Hf3 N4 Ti1 [Pm-3m, #221] | DFT (LDA) | density of states N(E) averaged over approximately EF ± 0.4 eV 0.357 states/eV per atom
Sb1 Sc1 Se1 Te2 [R3m, #160], neutral Sb antisite on the Te site (next to 3 Sb), -1% biaxial strain in the (0001) plane of the ordered structure, 35-atom supercell, referenced to the pure elements | PET-OMat-S (machine-learned potential) | formation energy E_f 0.09 eV
WN2 (tungsten dinitride) [P-6m2, #187], (11-20) facet, 5.8 Å thick film | DFT (LDA) (remark: doubtful: it includes the strain energy of another functional's geometry) | surface energy σ 3.93 J/m2
Ir (iridium), (001) facet, 15.3 Å thick film | DFT-PBEsol | mean nearest-neighbour (NN) spacing 2.671 Å | film thickness (nucleus to nucleus) 13.24 Å | shortest interatomic distance d_min 2.636 Å
Cl1 Fe1 O3 Sr2 [P4/nmm, #129], N replacing O (next to 2 Fe), 8.33% N-doped | DFT-PBE (remark: doubtful) | density of states N(E) averaged over approximately EF ± 0.4 eV 0.241 states/eV per atom | spin polarization ratio near the Fermi energy -33.76 %
geikielite (magnesium titanate) | DFT (LDA) | mean atomic volume 10.0 Å^3/atom; vs experiment: volume 10.25 Å³/atom (diffraction)
TiSiO4 [Cmmm], (010) surface, 12.7 Å film | DFT-PBE | E_vac − E_CBM 6.49 eV
HfZr3Sn4S8Se8, sheet | DFT-PBE (remark: doubtful) | vacuum work function 5.94 eV
Hg5 Se2 Te3 [R3m, #160], (11-20) facet, 6.8 Å thick film | DFT-PBEsol | mean nearest-neighbour (NN) spacing 2.683 Å | film thickness (nucleus to nucleus) 5.052 Å | shortest interatomic distance d_min 2.592 Å
Al12 W1 [Im-3, #204], (001) facet, 11.4 Å thick film | DFT-PBE | surface energy σ 1.19 J/m2
Ba2 O6 Ru1 Sn1 [P4/mmm, #123], Sb replacing Sn, substituted fraction x = 1/4 | DFT-PBEsol | density of states N(E) averaged over approximately EF ± 0.4 eV 0.375 states/eV per atom | spin polarization ratio near the Fermi energy -0.41 %
Ag3 Na5 Se4 [P-43m, #215] | DFT-PBEsol | speed of sound (longitudinal, polycrystalline) 3.821 km s⁻¹ | transverse wave speed cT in a polycrystalline solid 2.001 km s⁻¹ | θD from the mean sound velocity 234.2 K